DFT results

compound; space group; case; measured; theory; remark; calculated band gap [eV]
MoHfS4; P-6m2; on the lattice of MoReS4; -; optB88-vdW; -; 0.00
Ba2In2O5; Ima2; -2% uniaxial strain along [100]; Ba2In2O5 (Ima2): optical gap 2.94 eV (at an unstated temperature, by diffuse reflectance spectroscopy, on a polycrystal); WC; -; 1.12
Cd5HgS6; P3m1; +2.25% shear strain between [0001] and [11-20]; -; HSE06@PBE; -; 1.54
MgPb2Zn5Te8; P3m1; on the lattice of MgCd2Zn5Te8; -; HSE06@PBE; -; 1.00
CrCo3Tl2Se4; P-4m2; +3.6% shear strain between [110] and [001]; -; DFT (LDA); doubtful; 0.00
SnGeHf2O8; Cmm2; at 4 GPa; -; PBE0; -; 4.92
MgMnSeTe; Pmm2; -; -; DFT-PBEsol; -; 1.45
TiW; Pm-3m; +1% biaxial strain in the (001) plane; -; DFT-PBEsol; -; 0.00
Zn2SSe; P3m1; -; -; DFT (LDA); -; 1.64
HfSe2 (hafnium diselenide); -; nanosheet; -; DFT-PBE; -; 0.64
HfZrTi2S8; Pm; -2.4% biaxial strain in the (001) plane; -; DFT-PBE; -; 0.37
hexagonal barium chloride; -; -; -; GW (G0W0@PBE); -; 6.76